Compound & Space group & System & Method & Remark & Result & expt. \\
\hline
wurtzite InN & - & - & GGA-PBE & without LO-TO splitting & highest phonon wavenumber at q = 0 (without LO–TO splitting) 538 1/cm & InN (F-43m): highest zone-centre phonon = 457 cm⁻¹ (film, Raman scattering) \\
PdIr3Ge4 (palladium iridium germanide) & Pm & on the lattice of PdNi3Ge4 & GGA-PBE & - & average DOS within approximately ±0.2 eV of the Fermi level 0.332 states/eV per atom & - \\